ordered Hf0.5Zr0.5O2 [P-4m2, no. 115], uniaxially strained by -1.5% along [001]
functional: B3LYP
calculated minimum direct energy gap: 6.196 eV

In2Ga6Se5S3 [P3m1, no. 156], uniaxially strained by -0.8% along [11-20]
functional: HSE06@PBE
calculated minimum direct energy gap: 1.548 eV

ordered TlCl0.5Br0.5 [P4/mmm, no. 123]
functional: r2SCAN
calculated minimum direct energy gap: 2.491 eV

KCu2VSe4 [Ama2], -3% biaxial strain in the (100) plane
functional: PBEsol
calculated minimum direct energy gap: 0.873 eV

monoclinic HfO2 [P21/c]
functional: GLLB-SC
calculated minimum direct energy gap: 7.069 eV
expt.: smallest direct gap 5.61 eV (monoclinic, powder, 300 K, diffuse reflectance)

ZrGeO4 [P-4m2]
functional: HSE06@PBE
calculated minimum direct energy gap: 2.714 eV

TlVC2 (thallium vanadium carbide) [R3m, no. 160]
functional: HSEsol
calculated minimum direct energy gap: 1.085 eV

Mg2CdHgTe4 [Cm]
functional: HSE06@PBE
calculated minimum direct energy gap: 1.612 eV

Sc3GaN4 [R-3m]
functional: WC
calculated minimum direct energy gap: 1.508 eV

Au4AsF [P-43m, no. 215]
functional: PBEsol
calculated minimum direct energy gap: 0.166 eV

ZrO2 [P42/nmc], -0.5% uniaxial strain along [001]
functional: GW (G0W0@LDA)
calculated minimum direct energy gap: 5.841 eV
expt.: ZrO2 (tetragonal, P42/nmc): smallest direct gap 5.87 eV (film, nanostructure, 5 nm layers in Al2O3 nanolaminate, Al2O3 absorption subtracted, optical transmission and reflection)

hexagonal YAlO3 [P63/mmc]
functional: LDA
calculated minimum direct energy gap: 3.783 eV

Sn3N4 (tin nitride) [P31c, no. 159]
functional: PBE
calculated minimum direct energy gap: 0.376 eV
expt.: Sn3N4 (γ, spinel, Fd-3m): band gap 1.55 eV

GeBi2S2Te2, two-dimensional structure, in-plane uniaxial ε = +1.6%, ⊥ shortest lattice translation
functional: PBEsol
calculated minimum direct energy gap: 1.038 eV

In3AlGa2P6 (indium aluminum gallium phosphide) [P31m, no. 157], (0001) in-plane biaxial strain of +2%, no out-of-plane cell relaxation
functional: HSE06@PBE
calculated minimum direct energy gap: 1.528 eV

4H-SiC [P63mc], started as P63mc
functional: PBEsol
calculated minimum direct energy gap: 3.245 eV
expt.: SiC (3C, F-43m): smallest direct gap 6.0 eV (298 K)

GaAlN2 [P-6m2]
functional: GW (G0W0@PBEsol)
calculated minimum direct energy gap: 2.898 eV

Li16TaNbP8O [R3, no. 146]
functional: PBE
calculated minimum direct energy gap: 1.925 eV

GaTe (gallium telluride), two-dimensional structure, under an in-plane biaxial strain of -2.4%
functional: PBE
calculated minimum direct energy gap: 1.972 eV

HfTiO4 [R-3m], at 20 GPa
functional: PBEsol
calculated minimum direct energy gap: 1.962 eV

wurtzite GaP [P63mc]
functional: MS2
calculated minimum direct energy gap: 1.776 eV
expt.: GaP (wurtzite, P63mc): band gap 2.13 eV (nanostructure, 4 K)

AlBN2 [P-3m1], at 2 GPa
functional: LDA
calculated minimum direct energy gap: 1.792 eV

SnCO4 [P21, no. 4]
functional: RPBE+D3
calculated minimum direct energy gap: 2.082 eV

WTeMo2O12 [P4, no. 75], (100) in-plane biaxial strain of -2.25%, no out-of-plane cell relaxation
functional: r2SCAN
calculated minimum direct energy gap: 1.168 eV